First-principles data

- SrF2 [Pnma], +1.2% shear strain between [001] and [010]: revPBE+D3(BJ) theoretical smallest direct gap 7.211 eV
- Pt2Ni2GeSi3 [Pm], +2% biaxial strain in the (100) plane, other dimensions held: GGA-PBE mean distance to the nearest neighbour 2.375 Å, shortest distance from Pt to its first shell of neighbours 2.379 Å, longest distance from Pt to its first shell of neighbours 3.017 Å
- MoSe2, sheet: HSE06@PBE electron affinity 3.4 eV
- Sb3B5As8 [Pm], on the lattice of Al3B5As8: r²SCAN (remark: doubtful) density of states within about 0.4 eV of the Fermi level 0.240 states/eV per atom
- CeNiSn [P63/mmc]: GGA-PBE volume 23 Å³ per atom [lab value: CeNiSn (Pnma): volume = 21.77 Å³/atom (diffraction)]
- Na2SbNO6 [R32]: GGA-PBEsol volume 14 Å³ per atom
- PtPdCo4 [R-3m]: WC density of states within about 0.2 eV of the Fermi level 1.144 states/eV per atom, spin polarisation near the Fermi level -58.61 %, largest spin moment on one atom 1.909 μB
- ordered MgGe0.5Si0.5N2 [Pc], ε_[100] = +0.8%, uniaxial: GGA-PBEsol mean electron mass 0.30 electron masses
- InScN2 [Cm]: GGA-PBE (remark: doubtful: it includes the strain energy of another functional's geometry) energy of formation -0.8 eV per atom
- Hf7CN6 [R-3m], (0001) in-plane biaxial strain of +2%: r²SCAN volume 12 Å³ per atom
- germanium monosulfide (GeS), freestanding sheet, biaxially strained in plane by +2.4%: GGA-PBEsol electron affinity 3.4 eV
- Nb2SrLiO6 [Cmmm]: r²SCAN density 5.028 g/cm³, mean distance to the nearest neighbour 2.115 Å, lattice constant a 7.835 Å, lattice constant b 7.900 Å, lattice constant c 4.016 Å, mean distance from the Li site to its 12 nearest neighbours 2.819 Å
- AgSbF2Br2 [P4mm]: revPBE+D3(BJ) theoretical band gap 0.0 eV
- In4S5Se [C2], -0.5% uniaxial strain along [100]: LDA longest distance from In to its first shell of neighbours 2.746 Å, mean transverse strain 0.186 %
- Co2Pt2SiGe [Pm]: r²SCAN density of states within about 0.4 eV of the Fermi level 0.411 states/eV per atom, spin polarisation near the Fermi level -20.73 %, largest spin moment on one atom 1.598 μB
- HgSrPBr [Pmm2], +2% strain along [001], no Poisson relaxation: GGA-PBE lowest optical phonon at the zone centre (negative if imaginary) 32.85 cm⁻¹
- Fe3Ni5 [Pmm2], +0.5% biaxial strain in the (001) plane: PET-OMat-S (machine-learned potential) energy relative to the unstrained cell 0.590 meV/atom, mean in-plane stress, positive in tension 1.688 GPa
- NiAs-type molybdenum mononitride, ε_[0001] = +0.75%, uniaxial: GGA-PBE volume 10 Å³ per atom [lab value: unstrained MoN (P63mc): volume = 10.01 Å³/atom (diffraction)]
- Sc2ZrAs2Se2 [Pmmm], -1% biaxial strain in the (001) plane: PET-OMAD-S (machine-learned potential) energy relative to the unstrained cell 3.237 meV/atom, mean in-plane stress, positive in tension -2.428 GPa
- Mn2FeCo [Immm], +2.4% biaxial strain in the (001) plane: LDA density of states within about 0.2 eV of the Fermi level 1.514 states/eV per atom, mean Fermi velocity 2.157 10⁵ m/s, spin polarisation near the Fermi level 30.97 %, largest spin moment on one atom 2.063 μB
- Ge5Si3 [R3m], +2.25% uniaxial strain along [0001], other dimensions held: LAK mean electron mass 0.17 electron masses
- zinc pyroarsenate (Zn2As2O7) [C2/m], (010) in-plane biaxial strain of +2%: r²SCAN lattice constant a 6.784 Å, lattice constant b 8.291 Å, lattice constant c 4.903 Å, density 4.880 g/cm³, mean distance to the nearest neighbour 1.752 Å, shortest distance from O to its first shell of neighbours 1.687 Å
- Zr3Hf3N8 [Imm2]: PET-MAD-S 1.6 (machine-learned potential) bulk modulus 220 GPa
- Cr2InCuSe6 [R3]: LAK density of states within about 0.2 eV of the Fermi level 0.374 states/eV per atom, spin polarisation near the Fermi level 59.95 %, largest spin moment on one atom 2.947 μB
- ordered Mo0.5W0.5S2 [P-6m2], at a pressure of 1 GPa: PBE+D3(BJ) volume 17 Å³ per atom
- L12 Pt3Fe [Pm-3m]: GGA-PBEsol (remark: not the ground state) net moment 1.1 μB per atom [lab value: Pt3Fe (disordered, Fm-3m): saturation moment per atom = 1 μB (disordered by plastic deformation, 24.9 at.% Fe)]
- GeSi2O6 [C222], -2% uniaxial strain along [001]: PET-OMat-S (machine-learned potential) volume 15 Å³ per atom
- Zr3SiO8 [Pmmm]: r²SCAN volume 10 Å³ per atom
- NiCrO4 [Cmcm], -1% uniaxial strain along [100]: GGA-PBEsol largest spin moment on one atom 1.389 μB, energy relative to the unstrained cell 0.636 meV/atom, uniaxial stress, positive in tension -1.801 GPa
- NbVO4 [Cmmm], ISPIN = 1: GGA-PBEsol density of states within about 0.4 eV of the Fermi level 0.750 states/eV per atom, energy relative to the ferromagnetic start 213.3 meV per V atom
- AlCuCaSb2 [P3m1], (0001) in-plane biaxial strain of +0.75%: SevenNet-0 (machine-learned potential) energy relative to the unstrained cell 0.820 meV/atom, mean in-plane stress, positive in tension 0.642 GPa
- TiSiC2 [P3m1]: PET-OMAD-S (machine-learned potential) bulk modulus 181 GPa